## TaMo4 [R-3m]
EAM (force field) results
volume: 16 Å³ per atom

## Zn<sub>4</sub>SeS<sub>3</sub> [P-43m]
DFT (PBEsol) results
volume: 20 Å³ per atom

## PtCuAl<sub>3</sub> [P3m1]
DFT (PBE) results
volume: 16 Å³ per atom

## delafossite LaCuO<sub>2</sub>
DFT-LDA results
volume: 18 Å³ per atom
measured: volume 18.10 Å³/atom (diffraction)

## Al<sub>2</sub>ZnO<sub>4</sub> spinel
DFT-LDA results
volume: 9 Å³ per atom
measured: volume 9.44 Å³/atom (diffraction)

## GaAs
MACE-MPA-0 (machine-learned potential) results
volume: 24 Å³ per atom
measured: volume 22.59 Å³/atom (diffraction)

## In<sub>2</sub>Ga<sub>3</sub>AsN<sub>4</sub> [P1]
DFT (PBEsol) results
volume: 15 Å³ per atom

## W<sub>3</sub>Ni [Pm-3m]
EAM (force field) results
volume: 16 Å³ per atom

## CoCu [C2/m]
MACE-MPA-0 (machine-learned potential) results
volume: 11 Å³ per atom

## MnFe<sub>2</sub>Ni<sub>9</sub> [P-3m1]
SevenNet-0 (machine-learned potential) results
volume: 11 Å³ per atom

## HfZrP2I2 [Pm]
PBE+D3(BJ) results
volume: 26 Å³ per atom

## YCd<sub>2</sub> [P6/mmm]
PET-OMat-S (machine-learned potential) results
volume: 25 Å³ per atom
measured: YCd2 (P-3m1): volume 24.09 Å³/atom (diffraction)